Computed values

Ga2AlPAs2 (I-4m2) by PBEsol (remark: doubtful) => static dielectric constant 13.4
ordered Ge0.6Si0.4 (Imm2) by PET-OMAD-S (machine-learned potential) (remark: without LO-TO splitting) => highest zone-center phonon 466 cm-1
CdO (Fm-3m), +2.4% biaxial strain in the (001) plane by r2SCAN => lowest optical phonon at the zone centre (negative if imaginary) 198.2 cm⁻¹
MoRu3Cu2 (P4/mmm), on the lattice of MoPt3Cu2 by r2SCAN => mean distance to the nearest neighbour 2.665 Å, mean distance from the Ru site to its 12 nearest neighbours 2.708 Å
SrAgPtSi2 (I-4m2) by rMS-RPBEl => formation energy -0.51 eV/atom
Cd5Sn3Se8 (R-3m), -3% biaxial strain in the (0001) plane by r2SCAN (remark: without LO-TO splitting) => highest zone-center phonon 161 cm-1
Pd3PtAg2Ga2 (I4mm) by PBEsol => volume 14.9 Å³/atom
Y2S3 (C2/m) by r2SCAN => static dielectric constant 15.0
D019 MoRh3 (P63/mmc) by HSE12s => volume 13.6 Å³/atom [lab value: volume 14.02 Å³/atom (diffraction)]
PdCu7 (Fm-3m) by HISS (remark: without LO-TO splitting) => highest zone-center phonon 252 cm-1
La3NAs2 (Immm) by PET-OMAD-S (machine-learned potential) (remark: without LO-TO splitting) => highest zone-center phonon 342 cm-1
Heusler ScPd2Sn (Fm-3m) by rev-vdW-DF2 => formation energy -0.77 eV/atom
Ba2Rh (Fm-3m) by PBEsol => density 6.276 g/cm³, mean distance to the nearest neighbour 3.189 Å, lattice constant a 7.366 Å, mean distance from the Ba site to its 4 nearest neighbours 3.189 Å
CaAl2B2O7 (R32) by PBEsol => volume 13.1 Å³/atom
ordered Hf0.5Ti0.5Ag (P4mm) by PBEsol => resistivity times mean free path, ρλ (mean over directions) 13.26 10⁻¹⁶ Ω m², resistivity times mean free path, ρλ (in the basal plane) 11.71 10⁻¹⁶ Ω m², resistivity times mean free path, ρλ (along c) 18.00 10⁻¹⁶ Ω m², Poisson's ratio (Hill average) 0.311, longitudinal speed of sound in a polycrystal 4.475 km/s, transverse speed of sound in a polycrystal 2.345 km/s
Sb4Se3 (R-3m), -2% uniaxial strain along [1-100] by MACE-MPA-0+D3(BJ) (machine-learned potential) => energy relative to the unstrained cell 1.168 meV/atom, uniaxial stress, positive in tension -0.667 GPa
Ru3RhSn8 (P422), +2% biaxial strain in the (100) plane by MACE-MPA-0 (machine-learned potential) => lowest optical phonon at the zone centre (negative if imaginary) 56.47 cm⁻¹
Ca2Pt3Cu (R-3m) by WC => density of states within about 0.2 eV of the Fermi level 0.571 states/eV per atom
Na2SrSnCl6 (R3) by HSE06 => volume 28.9 Å³/atom
W2NbSb (P42/mmc), on the lattice of Ta2NbSb by SCAN => density of states within about 0.2 eV of the Fermi level 0.582 states/eV per atom
Zn2TiO4 (Imma), on the lattice of Zn2HfO4 by HSE06 => calculated smallest direct gap 3.618 eV [lab value: unstrained Zn2TiO4 (cubic inverse spinel, Fd-3m): optical gap 3.56 eV (direct Tauc plot, phase assigned within multiphase powder, diffuse reflectance Tauc plot)]
Pb4CGe3 (P3m1) by HSE06 => volume 27.7 Å³/atom
Sc2S (I4/mmm) by HSE06 (remark: without LO-TO splitting) => highest zone-center phonon 315 cm-1
CaMgTe2 (P4/mmm) by HSE06 => calculated band gap 0.74 eV